First-principles data

r2SCAN gives ZrAu2Ga(110) (Fm-3m, No. 225) (9.3 Å thin film) a calculated bandgap of 0.00 eV.
BEEF-vdW gives Sc3Cu2 (P4/mmm, No. 123) a calculated bandgap of 0.00 eV.
HSE06 predicts that the (001) surface of CrB-type SrGe (Cmcm) (6.2 Å film) has a calculated bandgap of 0.00 eV.
r2SCAN gives LiAuP2 (C2/m, No. 12) a calculated bandgap of 0.41 eV.
rVV10 predicts that NbTi2Sn2S10 (C2/m, No. 12) has a calculated bandgap of 0.00 eV.
PBEsol predicts that Nb3V3Pt2(10-10) (R32, No. 155) (4.0 Å thin film) has a calculated bandgap of 0.00 eV.
HISS gives the (100) surface of La4Pd2Ag5 (P2/m) (22.1 Å film) a calculated bandgap of 0.00 eV.
In the lab, bulk Sr2Cu2ZnO2S2 (I4/mmm) shows a band gap of 2.7 eV. r2SCAN+D3(BJ)-ATM gives Sr2Cu2ZnO2S2(100) (I4/mmm, No. 139) (4.0 Å thin film) a calculated bandgap of 0.39 eV.